Ge2NiPd [P21/m] / PET-OMat-S (machine-learned potential) / formation energy -0.35 eV/atom
MgS3SeZn3 [Cm] / TPSS (remark: doubtful: it includes the strain energy of another functional's geometry) / formation energy -0.91 eV/atom
Al3As2In3Sb4 [Cm] / DFT-PBE / formation energy -0.15 eV/atom
As3Nb4O16P [P1] / DFT-PBE (remark: doubtful: it includes the strain energy of another functional's geometry) / formation energy -2.04 eV/atom
Au4O3S3 [C2] / MACE-MPA-0 (machine-learned potential) / formation energy -0.03 eV/atom
BaCaSn2O6 [Fm-3m] / vdW-DF2 / formation energy -2.24 eV/atom
BiIn2 [P-6m2] / DFT-PBEsol / formation energy 0.02 eV/atom
titania [P3221] / SevenNet-l3i5 (machine-learned potential) / formation energy -3.01 eV/atom; vs lab value: TiO2 (rutile, P42/mnm): formation enthalpy -945 kJ/mol (298 K)
Cs4S2SnTe2 [Cmm2] / PBE+D3(BJ) (remark: doubtful: it includes the strain energy of another functional's geometry) / formation energy -0.94 eV/atom
C49 zirconium disilicide / DFT (LDA) (remark: doubtful: it includes the strain energy of another functional's geometry) / formation energy -0.75 eV/atom; vs lab value: formation enthalpy -159.4 kJ/mol (orthorhombic, 298 K)
CuSe2Zn [R3m] / SevenNet-0 (machine-learned potential) / formation energy -0.39 eV/atom
Al3As3InSb [Cm] / DFT-PBE (remark: doubtful: it includes the strain energy of another functional's geometry) / formation energy -0.32 eV/atom
Mo4S5Te3 [Pm] / PBE+D3(BJ) / formation energy -0.69 eV/atom
ScGe2SbS5 [P3m1] / DFT-r2SCAN (remark: doubtful: it includes the strain energy of another functional's geometry) / formation energy -0.74 eV/atom
Se4TiZr [P2/m], nanosheet, 1 monolayer / DFT (LDA) (remark: doubtful: it includes the strain energy of another functional's geometry) / formation energy -1.16 eV/atom
NiAs-type PtSb / SevenNet-0 (machine-learned potential) / formation energy -0.47 eV/atom; vs lab value: formation enthalpy -105 kJ/mol (298.15 K, direct synthesis calorimetry)
CdMgSSe [R3m] / LAK (remark: doubtful: it includes the strain energy of another functional's geometry) / formation energy -1.21 eV/atom
GeO4Ti [Pmn21] / DFT-PBEsol / formation energy -2.47 eV/atom
bismuth orthoniobate [I41/amd] / LAK / formation energy -2.21 eV/atom
ZrMoTeO8 [P3m1] / PBE+D3(BJ) / formation energy -1.92 eV/atom
AlGaN10Sc6Y2 [P1] / DFT-PBE (remark: doubtful: it includes the strain energy of another functional's geometry) / formation energy -1.51 eV/atom
LiMg5 [P-62m] / DFT-PBE / formation energy -0.03 eV/atom
MgCu2ZrC2 [P4/mmm] / RPBE (remark: doubtful: it includes the strain energy of another functional's geometry) / formation energy 0.09 eV/atom
MgO3Zn2 [Cmc21] / DFT-PBE / formation energy -1.83 eV/atom